DFT results

With VASP (PBEsol), we obtain for the N-doped V Σ5(310) grain boundary a GB energy of 0.655 J m⁻², a grain boundary segregation energy of -0.811 eV per solute, an embrittling potency of the solute of -0.419 eV per solute and a segregation energy for the most loosely bound solute of -0.811 eV. Calculations on a (100)-oriented KSiHS surface in C2/m with r2SCAN+rVV10 yield a valence band maximum below the vacuum level of 3.8 eV. Calculations on Cs₃Bi₂Cl₉ (cesium nonachlorodibismuthate) in P-3m1 with r2SCAN+rVV10 yield an energy gain upon hole self-trapping of 0.28 eV and a STH level depth of 1.02 eV. Calculations on Ru₆SiP₂ in P-62m with r²SCAN yield an E_f of -0.4 eV/atom. Calculations on Na3GaF6 in R3 with r²SCAN yield an elastic shear modulus of 25 GPa and a Young's modulus of 66 GPa. Calculations on GdBC in P-6m2 with r²SCAN yield a ρ of 9.14 g/cc, a formation energy with respect to competing phases of 237 meV/atom, an E_coh of 6.24 eV/atom and a density of states at the Fermi level of 0.10 per eV per atom. With our DFT code (PBEsol), we obtain for SiC: 4H-SiC with 3 H added and 1 Si removed, in charge state +1, structure 05eeeb a ΔE vs. initial structure of -8.09 eV. Calculations on CaRu₃Rh₃P₄ in P-6m2 with r²SCAN yield an E_f of -0.9 eV/atom. With our DFT code (LDA), we obtain for Cl on strained Si(111) (ε = −2%) an E_graft of -0.675 eV per site and an electron affinity of 5.34 eV. Calculations on a (001)-oriented LaAsSe surface in P4/nmm with r2SCAN+rVV10 yield a work function of 5.8 eV. Calculations on NbN/10 ML AlN/GaN under +0% strain with In in channel plane 2 with our DFT code (PBE) (remark: planes in order from the GaN) yield a sheet density of 29.1 10¹²/cm², a smallest buckling of any nitride plane of 0.57 Å, a depth of the 2DEG of 3.76 Å and a subband spacing of 0.845 eV. Calculations on BaY₂NiO₅ in P4/mbm with r²SCAN yield a compression modulus of 155 GPa. Calculations on LaAlH₆ in R-3m with r²SCAN yield a magnetic moment per atom of 0.0 Bohr magnetons per atom. Calculations on Ti7N8 in Cmmm with r²SCAN yield an E_f of -1.8 eV/atom. With a hybrid's calculation of manganese's light (HSE06 ΔSCF on r2SCAN+U's structure, scaled to measurement), we obtain for MgB₂H₂F₆ in R-3 an emission energy Eem of Mn²⁺ of 2.28 eV. Calculations on the cation-first Ga₃InSb₄/GaSb interface with GaSb under +0% strain with our DFT code (PBE) (remark: positive if it keeps its carrier in the second material) yield an offset between the valence band maxima of -0.0930 eV and a conduction band discontinuity of -0.128 eV. With r2SCAN+rVV10, we obtain for a (100)-oriented NbReO₆ surface in C2 an ionization energy (IE) calculated with a semilocal XC functional of 8.40 eV and a semi-local DFT electron affinity (EA) of 6.58 eV. Calculations on the HfN electrode on a bilayer dielectric of 2.1-nm-thick HfO₂ and 0.5-nm-thick SiO₂ with 3 carbon atom(s) in the oxygen plane with PBEsol interface line-up with HSE06 oxide band edges yield an EWF of 4.44 eV. With r²SCAN, we obtain for Cu: the Cu(111) surface with 2 Cu and 1 Si added, structure 75486d a ΔE vs. initial structure of -0.15 eV. With r²SCAN, we obtain for CdRh₂S₄ in Fd-3m a volume per atom of 19 Å³/atom. Calculations on a (110)-oriented cubic perovskite AgMgF₃ surface in Pm-3m with r²SCAN (remark: perhaps lowered by a distortion) yield a surface energy σ of 0.7 J m⁻². With r²SCAN, we obtain for the (0001) surface of ScBe3AlC3 in R3m (remark: may be polar) a surface energy σ of 1.6 J m⁻². With r2SCAN+rVV10, we obtain for KH4F5 in Cmcm a magnetic moment per atom of 0.0 Bohr magnetons per atom. Calculations on HF + O=C(O)C(F)(F)C(F)(F)F (120 °C, 3000 Pa) with B3LYP-D3(BJ) saddle energies with OrbMol vibrations in Eyring rates (remark: the pressure is the additive's, beside 1,000 Pa of HF) yield a relative contribution of the additive-assisted pathway to the total nitride etch rate of 1 and a log10 of the selectivity toward nitride of 8.74. With r2SCAN+rVV10, we obtain for a (110)-oriented SrPd surface in Pm-3m a work function of 2.8 eV. With r2SCAN+rVV10, we obtain for RaAuAs in Cmcm a ρ of 8.94 g/cc, a formation energy with respect to competing phases of 65 meV/atom and an E_coh of 3.76 eV/atom. Calculations on CuNbF6 in P-31c with r²SCAN yield a flatness of the minimum-surface-energy crystal shape of 1, an elongation of the equilibrium morphology of 1.16, a sphericity of the equilibrium crystal shape of 0.93 and a nanoparticle formation energy (size 5 nm) of -2.799 eV/atom. With VASP (PBE), we obtain for the cation-first InP/InAs interface with InAs under −0.65% strain (remark: positive if it keeps its carrier in the second material) an offset between the valence band maxima of 0.236 eV and a conduction band discontinuity of 0.512 eV. Calculations on a (100)-oriented PtHg₂ surface in P4/mmm with GGA-PBE yield a surface energy σ of 0.5 J m⁻². With VASP (PBEsol with hybrid band edges), we obtain for ZnTe co-doped with 10^19.42 cm⁻³ As and 10^20.7 cm⁻³ S and grown at 770 °C with an anion share of 0.3 a log10 of the p-type carrier density in 1/cm³ of 19.40, an EA − EV of 0.0495 eV, a log10 of the number of compensating elementary charges per cm³ of 17.94 and a dopant supersaturation of 0.176 eV. With r²SCAN, we obtain for LaInO₂ in R-3m a magnetic moment per atom of 0.0 Bohr magnetons per atom. With r²SCAN, we obtain for FeSb₂ (iron diantimonide) in Pnnm a magnetic moment per atom of 0.0 Bohr magnetons per atom.